{"compound": "C₂SiW", "space_group": "P6₃mc, no. 186", "method": "DFT (PBE)", "V/N [Å^3/atom]": 11.8}
{"compound": "copper tantalum telluride (Cu₃TaTe₄)", "space_group": "P4̄3m, no. 215", "method": "DFT (PBE)", "V/N [Å^3/atom]": 27.2}
{"compound": "cubic perovskite strontium titanate", "system": "+1.5% biaxial strain parallel to (001)", "method": "r2SCAN+D3(BJ)", "V/N [Å^3/atom]": 12.1, "experimental value": "unstrained SrTiO3 (Pm-3m): volume 11.85 Å³/atom (diffraction)"}
{"compound": "Ca₃Ge₄Ni₄", "space_group": "I4̄3m, no. 217", "method": "DFT (PBE)", "E_f [eV atom⁻¹]": -0.55}